tetragonal Ni<sub>2</sub>BeZn<sub>2</sub> in I4/mmm; r²SCAN; mass per unit volume 7.82 g/cm^3; formation energy with respect to competing phases 36 meV per atom; cohesion energy 3.49 eV atom⁻¹; density of states at the Fermi energy 0.32 per eV per atom
RbWO2F2 in P4/mmm; r2SCAN+rVV10, for the best-conducting or the mean polarisation; lowest plasmon excitation energy (polarization-averaged or polarized along the best-conducting direction) 2.32 eV
tetragonal Y<sub>2</sub>MgAu<sub>2</sub> in P4/mbm; PBE; enthalpy of formation -0.77 eV atom⁻¹
BaPtSb in P-6m2; isotropic Eliashberg theory in r2SCAN; T<sub>c</sub> (iso. Eliashberg, r2SCAN) 1.9 K [measured: superconducting temperature 1.64 K (by heat capacity, on single crystals)]
rhombohedral Zr<sub>3</sub>Fe<sub>8</sub>Cd in R3m; r²SCAN; maximum local magnetic moment 2.55 μB; volume magnetization μ<sub>0M</sub> 1.02 T; modulus of the electron spin polarization P(E<sub>F</sub>) 35 %; energetic preference for ferromagnetism over the lowest-lying alternative ordering 14 meV per magnetic atom
monoclinic RbSeO<sub>2</sub>F in Pc; HSE06; calculated smallest direct band-gap energy E<sub>g</sub>,dir 3.81 eV
tetragonal HfVNiRh<sub>5</sub> in P4/mmm; r²SCAN; formation energy with respect to competing phases -20 meV per atom; density of states at the Fermi energy 0.63 per eV per atom
AuSb7Te in P3m1; r²SCAN; mean atomic volume 29.1 Å3/atom
ZnC2 in P-6m2, wavelength: 633, thickness: 10; r2SCAN, for the best-conducting or the mean polarisation; lowest plasmon excitation energy (polarization-averaged or polarized along the best-conducting direction) 8.21 eV
monoclinic mercury(II) molybdate in C2/c; r2SCAN+D4; net magnetic moment μ 0.00 μB per atom
orthorhombic NaSnAsTe in Pca2<sub>1</sub>; r²SCAN; calculated band gap E<sub>g</sub> 1.35 eV
YScAu2Sn2 in P-4m2; r2SCAN+rVV10; net magnetic moment μ 0.00 μB per atom
GaGeTe in R-3m, temperature: 600, doping: 20; r²SCAN; inertial (conductivity) effective mass at 600 K with 10²⁰ electrons/cm³ 0.25 mₑ; N<sub>v</sub>*K* for electrons (n = 10²⁰ cm⁻³, T = 600 K) 7.1; doping-optimised n-type power factor along the most favourable axis at 600 K for a 10 fs scattering time 45.6 μW/(cm K²); conductivity effective mass at a hole concentration of 10²⁰ cm⁻³ and 600 K 0.34 mₑ; N<sub>v</sub>*K* for holes (p = 10²⁰ cm⁻³, T = 600 K) 1.1; (S²σ)_max for hole doping along the highest-PF axis (CRTA, τ = 10 fs, T = 600 K) 15.8 μW/(cm K²)
rhombohedral SnP<sub>2</sub>S<sub>6</sub> in R3; HSE06+D3; enthalpy of formation -0.36 eV atom⁻¹
Hf4CNCl4 in P2/m; r2SCAN+rVV10, for the best-conducting or the mean polarisation; lowest plasmon excitation energy (polarization-averaged or polarized along the best-conducting direction) 22.19 eV
trigonal K<sub>3</sub>H in P-3m1; phonons alone in PBEsol, at 300 K; 300 K mean free path of conduction electrons 30.1 nm
AuBr in P42/ncm; HSE06+D3; mean atomic volume 26.9 Å3/atom [measured: volume 28.02 Å³/atom (diffraction)]
monoclinic KGe<sub>2</sub>SbTe<sub>4</sub> in C2/m; derived from perturbation theory for the dielectric response (r2SCAN); maximum refractive index n over all polarization directions 5.24; ⟨Z*⟩(Sb) 7.48 e
trigonal dihafnium sulfide in P-3m1; r²SCAN; net magnetic moment μ 0.00 μB per atom
LaRu2P2 in I4/mmm; PBEsol; logarithmic average phonon frequency ω<sub>log</sub> 12.6 meV; intrinsic London penetration depth 57 nm; ξ<sub>clean</sub> 150 nm; superconducting gap variation over the Fermi surface 119 %; electron–phonon coupling constant times mean square phonon energy 280 meV²
monoclinic ordered Hg<sub>0.5</sub>Zn<sub>0.5</sub>Te<sub>0.25</sub>Se<sub>0.75</sub> in C2; r2SCAN+rVV10; mean atomic volume 26.8 Å3/atom
BaZrTeO6 in P312; r²SCAN; shear modulus G 37 GPa; Young's modulus (Y) 99 GPa
trigonal TiBe<sub>2</sub>B<sub>2</sub> in P-3m1; r²SCAN; mean atomic volume 9.5 Å3/atom
Ca2SnS4 in Ama2; r2SCAN+rVV10; mean atomic volume 24.2 Å3/atom